DFT results

* triclinic N3O5F (space group P1): HSE calculated band gap 4.0 eV
* tetragonal Tl2BeSiTe4 (space group I-42m): HSE calculated band gap 0.8 eV
* rhombohedral NaAsF6 (space group R-3): PBE0 calculated band gap 9.1 eV
* orthorhombic Cs2B4O7 (space group Fdd2): r²SCAN+rVV10 calculated band gap 4.7 eV
* Rb2NaTlBr6 (space group Fm-3m): an optimally tuned hybrid with spin-orbit coupling calculated band gap 3.2 eV
* orthorhombic PbMgF4 (space group Cmc21): HSE calculated band gap 6.4 eV
* orthorhombic ZnBe(CN2)2 (space group C222): HSE calculated band gap 4.5 eV
* tetragonal RaCaGe (space group P4/nmm): r²SCAN+rVV10 calculated band gap 0.2 eV
* Ba3Zr2S7 (space group I4/mmm): r²SCAN+rVV10 calculated band gap 0.8 eV [observed: Ba3Zr2S7 (P42/mnm): band gap 1.28 eV (single crystal, 295 K, photoluminescence peak)]
* TlF-I: HSE calculated band gap 3.8 eV
* orthorhombic ScSeBr (space group Pmmn): HSE calculated band gap 2.4 eV
* tetragonal RbAlH2F2 (space group P4/mmm): HSE calculated band gap 5.7 eV
* tetragonal ZnGa2S4 (space group P-42m): r²SCAN calculated band gap 2.5 eV
* orthorhombic Li3CrO4 (space group Pmn21): HSE calculated band gap 2.4 eV
* Li2SrMg3 (space group P6/mmm): r²SCAN calculated band gap 0.0 eV
* orthorhombic TaPdSi (space group Pnma): r²SCAN calculated band gap 0.0 eV
* TaTe4 (space group P4/ncc): r²SCAN+rVV10 calculated band gap 0.0 eV [observed: TaTe4 (P4/mcc): band gap 0 eV (metallic, no gap)]
* TiCoSi (space group P-62m): r²SCAN calculated band gap 0.0 eV
* hexagonal YbMg4Cu (space group P-62m): r²SCAN calculated band gap 0.0 eV
* Zn2(BF4)As (space group P212121): r²SCAN calculated band gap 3.1 eV
* Bi2MoO6 (space group Fmm2): HSE calculated band gap 3.3 eV [observed: Bi2MoO6 (orthorhombic Aurivillius (gamma), Pca21): band gap 2.48 eV (powder, UV-vis diffuse reflectance)]
* tetragonal Ba2SrCl6 (space group I4/mmm): HSE calculated band gap 6.7 eV
* trigonal TlPd2S3 (space group P-3m1): DD-r²SCANH with spin-orbit coupling calculated band gap 0.9 eV
* double perovskite Ca2ScSbO6: HSE calculated band gap 5.8 eV